formula  symmetry  system  method  result  expt.
ZrSiC2  No. 160  -  GGA-PBEsol  electron effective mass 0.49 m_e  -
ZrMo2CN2  No. 156  -  GGA-PBEsol  density of states within about 0.2 eV of the Fermi level 0.489 states/eV per atom; shear modulus (Hill average) 115.1 GPa; Young's modulus (Hill average) 307.1 GPa; elastic constant C11 493.2 GPa; elastic constant C12 195.8 GPa; elastic constant C13 241.7 GPa  -
TaAl  P4/mmm  -  optB88-vdW  formation energy -0.23 eV/atom  TaAl (phase not stated): formation enthalpy -19.2 kcal/mol (298 K)
AlIn2NAs2  No. 119  -  r²SCAN  formation energy -0.24 eV/atom  -
NaNCO  No. 160  -  GGA-PBE  volume 15.1 Å³/atom  volume 13.93 Å³/atom (diffraction)
InNaO2  No. 166  -0.75% uniaxial strain along [0001]  GGA-PBEsol  shear modulus (Hill average) 60.07 GPa; Young's modulus (Hill average) 150.6 GPa; elastic constant C11 225.2 GPa; elastic constant C12 77.02 GPa; elastic constant C13 48.17 GPa  -
Heusler GaNi2Hf  -  -  PET-OMAD-S (machine-learned potential)  volume 13.5 Å³/atom  volume 13.81 Å³/atom (diffraction)
rock-salt ScAs  No. 225  +2% biaxial strain in the (001) plane  GGA-PBE  computed band gap 0.00 eV  unstrained ScAs (Fm-3m): band gap 0 eV (metallic, no gap)
WMo  P21/m  on the lattice of TiMo  r²SCAN  density of states within about 0.2 eV of the Fermi level 0.484 states/eV per atom; mean Fermi velocity 7.532 10⁵ m/s; Drude plasma energy (mean over directions) 7.776 eV; resistivity times mean free path, ρλ (mean over directions) 7.596 10⁻¹⁶ Ω m²  -
hcp Cd  -  +0.75% biaxial strain in the (10-10) plane  RPBE+D3  volume 23.7 Å³/atom  unstrained Cd (P63/mmc): volume 21.59 Å³/atom (diffraction)
rock-salt CaSe  Fm-3m  -  optB88-vdW  computed band gap 2.04 eV  band gap 3.85 eV (NaCl type, single crystal, 2 K, indirect, X conduction band to Γ valence band)
ordered In0.5Sc0.5N  No. 115  on the lattice of InGaN2  GGA-PBEsol  lowest optical phonon at the zone centre (negative if imaginary) 130.5 cm⁻¹; mean electronic relative permittivity 6.627; long-wavelength refractive index (mean over directions) 2.574  -